First-principles data

compound & symmetry & system & theory & remark & result & experimental value \\
\hline
Na3LaI3Br3 & P2_1/c & - & r2SCAN+rVV10 & - & formation energy -1.75 eV/atom & - \\
NaBa2InS4 & Ama2 & - & r2SCAN+rVV10 & - & volume 25.9 Å³/atom & - \\
Cs2NaAgBr6 & I4/mmm & - & HSEsol & - & net magnetic moment 0.00 μB/atom & - \\
RbCoCl4 & I41/a & - & r2SCAN+U & - & formation energy -1.26 eV/atom & - \\
CaRhSi & P4/nmm & spin-paired calculation & r²SCAN & - & volume 19.5 Å³/atom & - \\
VS2I2 & P-1 & - & a test of r2SCAN+rVV10's magnetic order (no splitting calculated) & - & mean altermagnetic splitting in HSE06 0.000 eV & - \\
Nd4N2S3 & C2/m & - & GGA-PBE & 4f moments left out & net magnetic moment 0.00 μB/atom & - \\
Ba2LuInSe5 & Cmc2_1 & - & HSE06 & - & calculated band gap 2.09 eV & - \\
Li3Al2 & R-3m & - & GGA-PBE & - & volume 16.1 Å³/atom & - \\
W7Ir11Zn2 & Pmm2 & - & GGA-PBE & - & formation energy -0.27 eV/atom & - \\
BaHg2Sn2 & C2/m & - & r²SCAN & - & net magnetic moment 0.00 μB/atom & - \\
Sm3PbC & Pm-3m & - & the Hubbard-I limit (on PBEsol, with multiplets scaled to measurement) & - & height of the empty 4f level above the Fermi level 1.42 eV; valence of the lanthanide in the Hubbard-I limit 3 & - \\
RbS & P3_121 & - & r2SCAN+rVV10 & - & density 2.78 g/cm³; energy above competing phases 39 meV/atom; cohesive energy 3.02 eV/atom & RbS (phase not stated): density = 2.79 g/cm³ \\
Sc2CoRh & Fm-3m & - & r²SCAN & - & formation energy -0.68 eV/atom & - \\
CuFeS2 & P4_12_12 & - & r2SCAN linear response, mean field & - & mean-field Néel temperature by linear response 1216 K & - \\
Ca2Rh3Si & R-3m & - & r²SCAN & - & calculated band gap 0.00 eV & - \\